DFT results

At the DD-r2SCANH level, Ag substituting for Mg in Rb2MgMnF6 (space group P4/mmm) (1 in 4) (remark: not the ground state) shows a computed widest band gap in the vicinity of the Fermi level of 5.345 eV, a computed energy of the lowest unoccupied state relative to the highest occupied state of 1.418 eV, a net μ_spin per cell of 19 μ_B and a largest local magnetic moment (spin contribution) of 4.314 μ_B.
According to r2SCAN+D3(BJ), Y2CI2 (space group R-3m, No. 166) has a computed widest band gap in the vicinity of the Fermi level of 0.808 eV and a computed energy of the lowest unoccupied state relative to the highest occupied state of 0.808 eV.
As measured, undoped MoLa2O6 (I-42m) has a band gap of 3.65 eV (powder, absorption edge from reflection spectrum). According to PBEsol0, Cr at the Mo position (Cr_Mo) in MoLa2O6 (space group P21/c, No. 14) (1 in 4) (remark: doubtful) has a computed widest band gap in the vicinity of the Fermi level of 3.147 eV.
According to HISS, melilite-type Y2Be2SiO7 has a computed widest band gap in the vicinity of the Fermi level of 7.918 eV and a computed energy of the lowest unoccupied state relative to the highest occupied state of 7.918 eV.
According to PBEsol, TaBiSn2O6 (space group R3, No. 146) has a computed widest band gap in the vicinity of the Fermi level of 2.035 eV and a computed energy of the lowest unoccupied state relative to the highest occupied state of 2.035 eV.
Experiment gives YVO4 (I41/amd) a band gap of 3.8 eV. At the DD-RSH-CAM level, scheelite-type yttrium orthovanadate (space group I41/a, No. 88) shows a computed widest band gap in the vicinity of the Fermi level of 5.836 eV and a computed energy of the lowest unoccupied state relative to the highest occupied state of 5.836 eV.
At the HSE12 level, HgCd5Se4Te2 (space group Cm, No. 8) shows a computed widest band gap in the vicinity of the Fermi level of 1.341 eV and a computed energy of the lowest unoccupied state relative to the highest occupied state of 1.341 eV.
At the PBEsol level, a free-standing 2D crystal of V2CuF12 shows a computed widest band gap in the vicinity of the Fermi level of 0.872 eV and a computed energy of the lowest unoccupied state relative to the highest occupied state of 0.872 eV.
According to ωB97X, Bi at the Se position (Bi_Se) in CdAgKSe2 (space group P-1, No. 2) (1 in 12) (remark: doubtful) has a computed widest band gap in the vicinity of the Fermi level of 4.988 eV.
Measurements on undoped LiNbO3 (trigonal, R3c) find a band gap of 4.0 eV. According to r2SCAN0, Ni at the Li position (Ni_Li) in ferroelectric lithium niobate (1 in 8) (remark: doubtful: the k-mesh, or the interpolation on it, may be too coarse) has a computed widest band gap in the vicinity of the Fermi level of 4.445 eV.
According to r2SCAN, a neutral In vacancy (V_In) (site 2 of 3) in AlIn3N4 (space group Pmn21, No. 31) (32-atom cell) has a computed widest band gap in the vicinity of the Fermi level of 0.418 eV and a computed energy of the lowest unoccupied state relative to the highest occupied state of 0.418 eV.
According to r2SCAN, Ga5NPAs3 (space group Cm, No. 8) has a computed widest band gap in the vicinity of the Fermi level of 0.261 eV and a computed energy of the lowest unoccupied state relative to the highest occupied state of 0.261 eV.
At the r2SCAN+rVV10 level, a neutral O vacancy (site 2 of 4) in BaCaSn2O6 (space group Pmn21) (40-atom cell) shows a computed widest band gap in the vicinity of the Fermi level of 1.337 eV and a computed energy of the lowest unoccupied state relative to the highest occupied state of 1.337 eV.
According to HSE06, neutral interstitial H (H_i) in PbPdF6 (space group R-3m, No. 166) (32-atom cell) (remark: doubtful: a hybrid seldom loses a moment, so this one has probably kept a false state from its start) has a computed widest band gap in the vicinity of the Fermi level of 2.001 eV, a computed energy of the lowest unoccupied state relative to the highest occupied state of 0.000 eV, a net μ_spin per cell of 0.000 μ_B and a largest local magnetic moment (spin contribution) of 0.000 μ_B.
At the N12-SX level, S at the Te position (S_Te) (next to 6 Sn) in SnPbSeTe (space group R-3m, No. 166) (1 in 8) (remark: doubtful: the cells may differ in a second way, such as a distortion that only some of them made, so their differences needn't come from the stated change) shows a computed widest band gap in the vicinity of the Fermi level of 0.617 eV and a computed energy of the lowest unoccupied state relative to the highest occupied state of 0.617 eV.
According to HSE06, Ag at the Hg position (Ag_Hg) (site 1 of 3) in wattersite (Hg5CrO6) (1 in 10) has a computed widest band gap in the vicinity of the Fermi level of 1.497 eV, a computed energy of the lowest unoccupied state relative to the highest occupied state of 1.497 eV, a net μ_spin per cell of 1 μ_B and a largest local magnetic moment (spin contribution) of 0.468 μ_B.
In experiments on undoped GdAlO3 (Pnma), the optical gap is 7.08 eV (host exciton energy). At the r2SCAN0 level, Cd at the Al position (Cd_Al) in gadolinium aluminate perovskite (space group Pnma, No. 62) (1 in 8) shows a computed widest band gap in the vicinity of the Fermi level of 5.715 eV, a net μ_spin per cell of 57 μ_B and a largest local magnetic moment (spin contribution) of 6.961 μ_B.
Experimentally, undoped YNbO4 (C2/c) has an optical gap of 4.1 eV (absorbance spectrum). According to DD-r2SCANH, La at the Nb position (La_Nb) in fergusonite yttrium niobate (1 in 4) (remark: doubtful) has a computed widest band gap in the vicinity of the Fermi level of 3.269 eV.
According to HISS, GeAs2Te4 (space group R-3m, No. 166) has a computed widest band gap in the vicinity of the Fermi level of 0.564 eV and a computed energy of the lowest unoccupied state relative to the highest occupied state of 0.564 eV.
At the HSE06 level, a free-standing 2D crystal of SiAs (silicon arsenide) shows a computed widest band gap in the vicinity of the Fermi level of 2.471 eV and a computed energy of the lowest unoccupied state relative to the highest occupied state of 2.471 eV.
At the LDA level, Cl at the O position (Cl_O) in GaPOS3 (space group P1, No. 1) (25% Cl) (remark: doubtful) shows a computed widest band gap in the vicinity of the Fermi level of 1.122 eV.
According to MS-B86bl, Ru at the Si position (Ru_Si) in orthorhombic silicon disulfide (1 in 16) has a computed widest band gap in the vicinity of the Fermi level of 0.725 eV and a computed energy of the lowest unoccupied state relative to the highest occupied state of 0.725 eV.
According to r2SCAN, neutral antisite Co on the La sublattice (Co_La) in CoLa2Ba2Te2O12 (space group R-3, No. 148) (38-atom cell) has a computed widest band gap in the vicinity of the Fermi level of 1.220 eV and a computed energy of the lowest unoccupied state relative to the highest occupied state of 0.000 eV.
According to HSE06, a free-standing 2D crystal of CuF3 (copper(III) fluoride) has a computed widest band gap in the vicinity of the Fermi level of 3.782 eV and a largest local magnetic moment (spin contribution) of 1.284 μ_B.
According to HSE06, TaCu2KSe4 (space group Pm, No. 6) has a computed widest band gap in the vicinity of the Fermi level of 2.547 eV and a computed energy of the lowest unoccupied state relative to the highest occupied state of 2.547 eV.
According to CAM-B3LYP, neutral antisite Zn on the Sn sublattice (Zn_Sn) in SnZnSi2O7 (space group C2/c, No. 15) (44-atom cell) has a computed widest band gap in the vicinity of the Fermi level of 4.288 eV, a computed energy of the lowest unoccupied state relative to the highest occupied state of 3.369 eV, a net μ_spin per cell of 2 μ_B and a largest local magnetic moment (spin contribution) of 0.435 μ_B.
At the HSE06 level, a neutral Cl vacancy (V_Cl) (2-fold site) in Cd3AsCl2Br (space group Pm, No. 6) (28-atom cell) shows a computed widest band gap in the vicinity of the Fermi level of 0.845 eV, a computed energy of the lowest unoccupied state relative to the highest occupied state of 0.792 eV, a net μ_spin per cell of 1 μ_B and a largest local magnetic moment (spin contribution) of 0.146 μ_B.
At the HSE06 level, a neutral I vacancy (V_I) (site 2 of 2) in LaK2RbI6 (space group R3, No. 146) (30-atom cell) shows a computed widest band gap in the vicinity of the Fermi level of 3.474 eV, a computed energy of the lowest unoccupied state relative to the highest occupied state of 0.894 eV, a net μ_spin per cell of 1 μ_B and a largest local magnetic moment (spin contribution) of 0.213 μ_B.
At the RS-DDH level, neutral antisite Bi on the Li sublattice (Bi_Li) (site 2 of 2) in BiAgLi2Cl6 (space group R3, No. 146) (30-atom cell) shows a computed widest band gap in the vicinity of the Fermi level of 3.752 eV and a computed energy of the lowest unoccupied state relative to the highest occupied state of 3.752 eV.
When undoped NiMoO4 (C2/m) is measured, the band gap is 2.2 eV. At the TASK level, Al at the Ni position (Al_Ni) (site 1 of 2) in α-nickel molybdate (space group C2/m, No. 12) (1 in 4) shows a computed widest band gap in the vicinity of the Fermi level of 1.419 eV and a computed energy of the lowest unoccupied state relative to the highest occupied state of 0.000 eV.
According to HSE06, P at the Te position (P_Te) in HgCd3Se2Te2 (space group Amm2, No. 38) (1 in 8) has a computed widest band gap in the vicinity of the Fermi level of 0.818 eV and a computed energy of the lowest unoccupied state relative to the highest occupied state of 0.000 eV.
According to GW (G₀W₀@r2SCAN), neutral antisite Cd on the Zn sublattice (Cd_Zn) in Zn2Cd3Mg3O8 (space group C2/m, No. 12) (32-atom cell) has a computed widest band gap in the vicinity of the Fermi level of 2.559 eV and a computed energy of the lowest unoccupied state relative to the highest occupied state of 2.559 eV.